Calculated properties

According to r²SCAN+U+rVV10, GdGe16O48TaTi14 in R3 (remark: the magnetic order is undecided) has a largest atomic moment of 6.79 μB, a magnetisation of 0.07 T and a lead of parallel spins over the best other order of 0.0 meV per magnetic atom.
Measurements on AlCl4In (Pnma) find a volume of 29.78 Å³/atom (298 K, diffraction). At the DFT (r2SCAN) level, AlCl4In in P2_1/c shows a volume of 29.8 Å³/atom.
According to DFT (r2SCAN), Cu3I6Y in P-31c has a bulk modulus of 9 GPa.
Experimentally, Li3N (P6/mmm) has a density of 1.3 g/cm³. According to hybrid DFT (HSE06), trilithium nitride (Li3N) in P6_3/m has a calculated least direct gap of 0.29 eV, a density of 1.42 g/cm³ and an energy above competing phases of 40 meV/atom.
At the r²SCAN, without spin-orbit coupling, averaged at 300 K, over all directions level, Ca6HgI12 in R-3 shows a mean hole mass of 12.47 mₑ.
At the r²SCAN+rVV10 level, SrAl2Si4S12 in P4/mcc shows a shear modulus of 17 GPa and a Young's modulus of 40 GPa.
At the DFT (r2SCAN) level, NaLa2Pt3As3 in R-3c shows a volume of 22.3 Å³/atom.
At the r²SCAN+D4 level, Sb4Se3 in R-3m shows a shear modulus of 19 GPa and a Young's modulus of 48 GPa.